DFT results

Hg7Zn24SnS32 in Cm, #8, pH: 7; a Pourbaix diagram (r²SCAN, with tabulated energies of ions and oxides); driving force to decompose in water at pH 7 and 1.23 V 3.85 eV per atom; share of its atoms other than O and H that dissolve or leave as gas at pH 7 and 1.23 V 98 %; volume of the solids with oxygen that it turns into at pH 7 and 1.23 V, over its own 0.0
Mn3Al2B2 in Cmmm; r²SCAN; shear modulus 99 GPa; Young's modulus 232 GPa
Heusler DyAg2In, neutral In-site vacancy (VIn); GGA-PBEsol (remark: 4f moments left out); change of the net moment by a vacancy 0.00 μB
caesium magnesium fluoride (210) in Pm-3m, #221; r²SCAN; surface energy 0.43 J/m²
CsGaH3 in C2/m, #12; HSE; calculated least direct gap 4.19 eV; calculated band gap with spin-orbit coupling 4.10 eV
Ca5Si3 in I4/mcm, #140; GGA-PBEsol; shear modulus 29 GPa; Young's modulus 71 GPa
MgZr2N in R-3m; r²SCAN; shear modulus 41 GPa; Young's modulus 107 GPa
Ag8AlAs7Se16 in P-1, #2; r²SCANh; calculated least direct gap 1.11 eV; density 6.22 g/cm³; energy above competing phases 84 meV/atom
HfZrN in P3m1, (10-11) surface; RPBE; adsorption energy of H by RPBE -1.35 eV; adsorption energy of OH by RPBE -2.423 eV; adsorption energy of H less that of OH by RPBE 1.08 eV
Y16TiMo15O48 in P-1, #2; r²SCAN; shear modulus 72 GPa; Young's modulus 191 GPa
CuAsSe in Pnma, #62; r²SCAN; net magnetic moment 0.00 μB per atom
Nb3N2 in R-3c, (01-15) surface; r²SCAN; work function 3.40 eV
GdMgGa in P-62m, (11-20) surface; r²SCAN; surface energy 1.19 J/m²
HgZn2Te3 in Cc, #9; the study of doping limits (r²SCAN+rVV10, against HSE06's band edges); n-type doping limit below the conduction-band bottom 0.318 eV; p-type doping limit above the valence-band top -0.45 eV
cubic gallium(III) antimonide (100); r²SCAN; surface energy 0.75 J/m²
VCr (111) in Pm-3m, #221; r²SCAN; work function 3.87 eV